B2 HfRu (Pm-3m): calculated and measured properties

Volume: expt.: 16.77 Å³/atom (diffraction); 16.90 Å³/atom (diffraction) | calculated: DFT (PBE) 17.09 Å³/atom; PBE+SOC 17.01 Å³/atom; PET-MAD (a learned potential that was trained on r2SCAN), at its own relaxed structure and not DFT's 16.99 Å³/atom; r2SCAN meta-GGA 16.85 Å³/atom; PBE+D3 16.67 Å³/atom; HSE06 hybrid DFT 16.67 Å³/atom; PBE0 16.87 Å³/atom; revPBE+D3 16.52 Å³/atom; PET-MAD-S 1.6 (machine-learned potential) 16.99 Å³/atom; PET-OMat (a learned potential that was trained on PBE), at its own relaxed structure and not DFT's 17.04 Å³/atom; DFT-LDA 16.09 Å³/atom; RPBE 17.45 Å³/atom; HSEsol 16.46 Å³/atom; DFT (PBEsol) 16.44 Å³/atom
Formation energy: expt.: -183.6 kJ/mol, or -0.9514 eV/atom (formation enthalpy, calorimetry) | calculated: HSE06 hybrid DFT -1.037 eV/atom; PET-MAD-S 1.6 (machine-learned potential) -0.876 eV/atom; DFT (PBE) -0.779 eV/atom; DFT-LDA -0.781 eV/atom; r2SCAN, corrected for spin-orbit coupling -0.874 eV/atom; PBE0 -1.055 eV/atom; r2SCANh -0.973 eV/atom; PET-OMATPES (a learned potential that was trained on r2SCAN), at its own relaxed structure and not DFT's -0.909 eV/atom; vdW-DF-cx -0.786 eV/atom; BEEF-vdW -0.807 eV/atom; r2SCAN meta-GGA -0.864 eV/atom; DFT (PBEsol) -0.772 eV/atom; r2SCAN-L -0.811 eV/atom; PET-OMat (a learned potential that was trained on PBE), at its own relaxed structure and not DFT's -0.791 eV/atom
Lattice constant a: expt.: 3.233 Å (diffraction); 3.225 Å (diffraction) | calculated: DFT (PBEsol) 3.206 Å; DFT-LDA 3.18 Å; HSE06+D3 3.19 Å; revPBE 3.263 Å; SCAN 3.209 Å; HSE06 hybrid DFT 3.218 Å; DFT (PBE) 3.242 Å; r2SCANh 3.228 Å; vdW-DF-cx 3.209 Å; r2SCAN0 3.225 Å; PBE0 3.231 Å; optB86b-vdW 3.222 Å; vdW-DF2 3.311 Å; r2SCAN meta-GGA 3.225 Å